{"compound": "Fe2MnGe", "space_group": "P4/mmm", "method": "r2SCAN meta-GGA", "largest local moment [μ_B]": 2.84, "saturation magnetization [T]": 1.76, "magnitude of the spin polarization at the Fermi level [%]": 24, "energy gain of the FM state over the most stable alternative spin configuration [meV per magnetic atom]": 45.2, "experiment": "Fe2MnGe (alloy, P63/mmc): saturation moment per atom = 1.375 μB (saturation magnetization)"}
{"compound": "FeHfNS2", "space_group": "P-3m1", "method": "r²SCAN+rVV10", "largest local moment [μ_B]": 3.37, "saturation magnetization [T]": 0.00, "energy gain of the FM state over the most stable alternative spin configuration [meV per magnetic atom]": -386}
{"compound": "HoNiPb5", "space_group": "Pm", "method": "r2SCAN meta-GGA", "remark": "4f moments left out; the magnetic order is undecided", "largest local moment [μ_B]": 0.06, "saturation magnetization [T]": 0.00, "magnitude of the spin polarization at the Fermi level [%]": 4, "energy gain of the FM state over the most stable alternative spin configuration [meV per magnetic atom]": 0.0}
{"compound": "Mn3WO6", "space_group": "Pc", "method": "r²SCAN+U", "largest local moment [μ_B]": 4.16, "saturation magnetization [T]": 0.00, "energy gain of the FM state over the most stable alternative spin configuration [meV per magnetic atom]": -27, "experiment": "Mn3WO6 (Ni3TeO6-type, R3): ordered moment = 4.4 μB (for Mn, 5 K, neutron powder diffraction)"}
{"compound": "Mn2MoO6", "space_group": "P-1", "method": "r²SCAN+U", "largest local moment [μ_B]": 3.29, "saturation magnetization [T]": 0.00, "energy gain of the FM state over the most stable alternative spin configuration [meV per magnetic atom]": -24}
{"compound": "Mn3Al2C", "space_group": "P4132", "method": "DFT (PBEsol)", "largest local moment [μ_B]": 1.49, "saturation magnetization [T]": 0.87, "magnitude of the spin polarization at the Fermi level [%]": 14, "energy gain of the FM state over the most stable alternative spin configuration [meV per magnetic atom]": 47}
{"compound": "Nb3MnP4", "space_group": "P-6m2", "method": "r²SCAN+rVV10", "largest local moment [μ_B]": 3.24, "saturation magnetization [T]": 0.00, "magnitude of the spin polarization at the Fermi level [%]": 0.00, "energy gain of the FM state over the most stable alternative spin configuration [meV per magnetic atom]": -13}
{"compound": "SrCuMn2O5", "space_group": "Pnma", "method": "r2SCAN meta-GGA", "largest local moment [μ_B]": 3.13, "saturation magnetization [T]": 0.00, "energy gain of the FM state over the most stable alternative spin configuration [meV per magnetic atom]": -76}
{"compound": "Cu15O12(AsO4)2", "space_group": "P1", "method": "r2SCAN meta-GGA", "largest local moment [μ_B]": 0.61, "saturation magnetization [T]": 0.00, "energy gain of the FM state over the most stable alternative spin configuration [meV per magnetic atom]": -41}
{"compound": "MnCo2B", "space_group": "Cm", "method": "r2SCAN meta-GGA", "largest local moment [μ_B]": 3.38, "saturation magnetization [T]": 0.00, "magnitude of the spin polarization at the Fermi level [%]": 0.00, "energy gain of the FM state over the most stable alternative spin configuration [meV per magnetic atom]": -30}
{"compound": "ZnHfRuO6", "space_group": "P321", "method": "r²SCAN+rVV10", "largest local moment [μ_B]": 1.23, "saturation magnetization [T]": 0.23, "magnitude of the spin polarization at the Fermi level [%]": 100, "energy gain of the FM state over the most stable alternative spin configuration [meV per magnetic atom]": 12}
{"compound": "Mn3Ir9B4", "space_group": "P-6m2", "method": "r2SCAN meta-GGA", "largest local moment [μ_B]": 3.98, "saturation magnetization [T]": 0.00, "magnitude of the spin polarization at the Fermi level [%]": 0.00, "energy gain of the FM state over the most stable alternative spin configuration [meV per magnetic atom]": -128.2}